With DFT-PBEsol, we obtain for monoclinic Cd5ZnS4Se2 [Cm] a directionally averaged hole effective mass (harmonic mean) of 0.277 m0, a G_VRH of 18.17 GPa, a VRH Young's modulus of 49.48 GPa, a ν_VRH of 0.361 and a longitudinal wave velocity of the polycrystalline aggregate of 4.054 km/s.
Calculations on monoclinic silicon dioxide (SiO2) [P2_1/c] ((001) biaxial strain, ε = -0.8%) with optPBE-vdW yield a calculated smallest valence-to-conduction band gap at the same k-point of 5.609 eV. In the lab, unstrained SiO2 (P42/mnm) shows an optical gap of 8.75 eV (single crystal, 290 K, optical absorption threshold).
With PET-OMat-S (machine-learned potential), we obtain for orthorhombic Al4P3As [Amm2] ((010) biaxial strain, ε = -1.5%) an average κL at 300 K of 48.63 W/(m·K) and an orientation-averaged phonon thermal conductivity at 300 K for isotopically pure material of 48.63 W/(m·K).
Calculations on tetragonal AcSBr [P4/nmm] (+1.2% strain applied along the [001] axis) with DFT-PBEsol (remark: without LO-TO splitting) yield a highest optical phonon frequency at Γ of 253 cm^-1.
Calculations on 1T-HfS2 [P-3m1] with rev-vdW-DF2 yield a calculated bandgap energy of 0.91 eV. As measured, it has a band gap of 1.9 eV.
Calculations on MgCdTeS [Pm] with PET-MAD-S 1.6 (machine-learned potential) yield a volume of 29.4 A^3/atom.
With DFT-r2SCAN, we obtain for cubic trimanganese silicide (Mn3Si) [Fm-3m] (-2.4% strain applied along the [001] axis) (remark: doubtful) a volume of 10.7 A^3/atom. In the lab, unstrained Mn3Si (Fm-3m) shows a volume of 11.71 Å³/atom (diffraction).
Calculations on monoclinic SiSn [Cm] (pressurized to 6 GPa) with PBEsol+D3(BJ) yield a calculated bandgap energy of 0.00 eV.
With PBEsol0, we obtain for cubic trilithium antimonide (Li3Sb) [Fm-3m] a calculated bandgap energy of 1.87 eV. Experimentally, it has a band gap of 1.25 eV (β).
Calculations on orthorhombic PbMnSeTe [Pmn2_1] with PBEsol+SOC (remark: not the ground state) yield a density of states N(E) averaged over approximately EF ± 0.2 eV of 0.110 states/eV per atom, a highest spin magnetic moment among all atomic sites of 4.272 Bohr magnetons and a highest atom-resolved orbital moment mL in absolute value of 0.025 Bohr magnetons.
With MACE-MPA-0 (machine-learned potential), we obtain for B2 AlPd ([110], [001] shear strain component = +2.25%) a strain energy per atom of 1.744 meV/atom and a shearing stress of 1.732 GPa.
With DFT-HSE06, we obtain for Zr2CO [R-3m] a bulk modulus B0 of 213 GPa.